{"formula": "O3PbZr", "sg": "P4mm", "case": "(001) in-plane biaxial strain of -0.75%", "xc": "DFT (PBEsol)", "lowest optical phonon at the zone centre (negative if imaginary) [cm⁻¹]": -44.49}
{"formula": "CdPb5Te6", "sg": "C2/m", "case": "[100] axis strained uniaxially by -1%", "xc": "PET-MAD-S 1.6 (machine-learned potential)", "energy relative to the unstrained cell [meV/atom]": 0.394, "uniaxial stress, positive in tension [GPa]": -0.372}
{"formula": "Al3AsGa3P5", "sg": "P3m1", "xc": "HSE06@PBE", "theoretical smallest direct gap [eV]": 2.216}
{"formula": "N-phase NaNbO3", "xc": "r2SCAN meta-GGA", "volume [Å³ per atom]": 12.0, "observed": "volume = 11.93 Å³/atom (84 K, diffraction)"}
{"formula": "InN4Sc2Y", "sg": "Pmm2", "xc": "PET-OMAD-S (machine-learned potential)", "bulk modulus [GPa]": 180}
{"formula": "AlAs3BGa", "sg": "P3m1", "xc": "MS2", "theoretical smallest direct gap [eV]": 0.351}
{"formula": "Al4SSe2Te", "sg": "P3m1", "xc": "PET-MAD-S 1.6+D3(BJ) (machine-learned potential)", "remark": "without LO-TO splitting", "highest zone-center phonon frequency [cm⁻¹]": 450}
{"formula": "K3SbTe4", "sg": "R3c", "case": "uniaxially strained by -2.4% along [11-20], zero transverse strain", "xc": "PW91", "hole mass (harmonic mean over directions) [m_e]": 0.909}